Calculated properties

| formula | space group | case | theory | mean atomic volume [Å3/atom] | lab value |
|---|---|---|---|---|---|
| MgCu2SiSSe3 | Cm | +0.8% biaxial strain in the (001) plane | DFT-HSE06 | 21.5 | - |
| Co$_{4}$PtNi$_{4}$ | I4/mmm | -1.2% uniaxial strain parallel to [100] | SevenNet-l3i5 (machine-learned potential) | 11.4 | - |
| Sr$_{2}$Ca$_{2}$Sb$_{2}$S | I4/mmm | - | MS-PBEl | 34.1 | - |
| GeCl3F3Si | C2/m | - | PET-MAD-S 1.6+D3(BJ) (machine-learned potential) | 23.3 | - |
| CsHgNO$_{3}$Cl$_{2}$ | P6$_{3}$/mmc | under biaxial strain of +1% in the (10-10) plane | DFT-PBEsol | 22.0 | - |
| Pb$_{2}$H$_{3}$I | P-3m1 | - | DFT-PBEsol | 18.4 | - |
| MgAu$_{2}$Ga | Fm-3m | - | revTPSS | 16.7 | MgAu2Ga (P63/mmc): volume 17.91 Å³/atom (297 K, diffraction) |
| PdAg$_{2}$Cu$_{3}$Sn$_{6}$ | P3m1 | +1% uniaxial strain parallel to [0001] | DFT-PBEsol | 20.0 | - |